Task: estimate the PBEsol result for FePt$_3$B$_4$ (iron platinum boride) (Pm).
Answer: N(E$_F$) 0.357 states/eV per atom, spin polarization near the Fermi level 0.94 % and max. atomic spin moment m$_s$ 0.766 μB

Q: What does PBEsol+SOC give for W2AlN (P63/mmc)?
A: The N(E$_F$) is 0.464 states/eV per atom.

Task: estimate the PBE result for Bi$_2$MnAlO$_6$ (bismuth manganese aluminum oxide) (P4/mmm) (remark: doubtful).
Answer: N(E$_F$) 0.221 states/eV per atom and max. atomic spin moment m$_s$ 2.751 μB

Q: What does PBE give for Pb$_2$ZrNbO$_6$ (lead zirconium niobium oxide) (Pmm2)?
A: The N(E$_F$) is 0.310 states/eV per atom.

Q: What does LDA give for Ni (P6$_3$/mmc)?
A: The N(E$_F$) is 1.796 states/eV per atom, the mean carrier speed at the Fermi energy is 2.106 10⁵ m/s, the spin polarization near the Fermi level is -80.26 % and the max. atomic spin moment m$_s$ is 0.628 μB.
When Ni (Fm-3m) is measured, the ordered moment is 0.6 μB (for Ni, reduced to saturation at 0 K).

Q: What does LDA give for Ti$_3$Co$_3$Ge$_2$Si (P$\bar{6}$2m)?
A: The N(E$_F$) is 0.967 states/eV per atom and the max. atomic spin moment m$_s$ is 0.000 μB.

Task: estimate the r2SCAN result for VN (vanadium nitride) (P$\bar{6}$m2) (on the lattice of TaN).
Answer: N(E$_F$) 0.127 states/eV per atom

Task: estimate the PBEsol result for MoWC$_2$ (molybdenum tungsten carbide) (P3m1).
Answer: N(E$_F$) 0.283 states/eV per atom and mean carrier speed at the Fermi energy 3.429 10⁵ m/s

Q: What does r2SCAN give for BaGe (Cmcm) (+2% uniaxial strain along [001])?
A: The N(E$_F$) is 0.222 states/eV per atom.

Q: What does r2SCAN give for TaSiGe$_2$ (P3m1)?
A: The N(E$_F$) is 0.741 states/eV per atom and the mean carrier speed at the Fermi energy is 2.656 10⁵ m/s.

Task: estimate the LDA (VWN) result for Re2S3Se (P3m1).
Answer: N(E$_F$) 0.948 states/eV per atom and max. atomic spin moment m$_s$ 0.000 μB

Q: What does r2SCAN+rVV10 give for MnS (manganese sulfide) (P6$_3$/mmc) (at 6 GPa)?
A: The N(E$_F$) is 0.018 states/eV per atom and the max. atomic spin moment m$_s$ is 3.960 μB.
In the lab, MnS (α, Fm-3m) at ambient pressure shows an ordered moment of 5 μB (for Mn, 4.2 K).

Q: What does r2SCAN give for NbSnC$_2$ (niobium tin carbide) (P$\bar{4}$m2)?
A: The N(E$_F$) is 0.489 states/eV per atom and the mean carrier speed at the Fermi energy is 4.428 10⁵ m/s.

Q: What does PBE give for LaYPt$_4$Ge$_4$ (lanthanum yttrium platinum germanide) (P4mm) (on the lattice of LaYPt4Si4)?
A: The N(E$_F$) is 0.547 states/eV per atom.

Q: What does PW91 give for Sn$_4$CuAu$_3$ intermetallic (P$\bar{3}$m1) (+1% biaxial strain in the (0001) plane)?
A: The N(E$_F$) is 0.349 states/eV per atom.

Task: estimate the PBE result for Cs$_2$CrCl$_4$ (cesium chromium chloride) (I4/mmm) (-1% biaxial strain in the (001) plane).
Answer: N(E$_F$) 0.136 states/eV per atom, spin polarization near the Fermi level 100 %, max. atomic spin moment m$_s$ 4.120 μB, strain energy 0.964 meV per atom and average in-plane stress (σ$_{xx}$ + σ$_{yy}$)/2 (tensile > 0) -0.421 GPa

Task: estimate the PBE result for a freestanding sheet of MnFeBr$_4$ (manganese iron bromide).
Answer: N(E$_F$) 0.769 states/eV per atom, spin polarization near the Fermi level -100 % and max. atomic spin moment m$_s$ 4.422 μB

Task: estimate the PBE result for FePdAgIn intermetallic (F$\bar{4}$3m).
Answer: N(E$_F$) 0.629 states/eV per atom, mean carrier speed at the Fermi energy 4.372 10⁵ m/s, spin polarization near the Fermi level -48.24 % and max. atomic spin moment m$_s$ 3.005 μB

Q: What does PBEsol give for a sheet of NbS2 (+2% biaxial strain in its plane)?
A: The N(E$_F$) is 0.961 states/eV per atom, the strain energy is 10.96 meV per atom and the average in-plane stress (tensile positive) is 2.799 N/m.

Task: estimate the PBEsol result for HfZrSe$_4$ (hafnium zirconium selenide) (R$\bar{3}$m) (-0.5% biaxial strain in the (0001) plane).
Answer: N(E$_F$) 0.354 states/eV per atom, strain energy 0.865 meV per atom and average in-plane stress (σ$_{xx}$ + σ$_{yy}$)/2 (tensile > 0) -1.225 GPa

Q: What does vdW-DF give for trigonal TaV2MoCN3 (P3m1)?
A: The N(E$_F$) is 0.299 states/eV per atom.

Q: What does PBE give for fcc Al (-3.6% biaxial strain in the (110) plane, other dimensions held)?
A: The N(E$_F$) is 0.376 states/eV per atom, the mean carrier speed at the Fermi energy is 14.37 10⁵ m/s, the strain energy is 25.67 meV per atom and the average in-plane stress (σ$_{xx}$ + σ$_{yy}$)/2 (tensile > 0) is -7.965 GPa.

Task: estimate the optB86b-vdW result for 1T-NbTe$_2$ (P$\bar{3}$m1).
Answer: N(E$_F$) 0.654 states/eV per atom and mean carrier speed at the Fermi energy 4.680 10⁵ m/s

Task: estimate the PBE result for Pb$_2$ZnH$_6$ (lead zinc hydride) (I4/mmm).
Answer: N(E$_F$) 0.144 states/eV per atom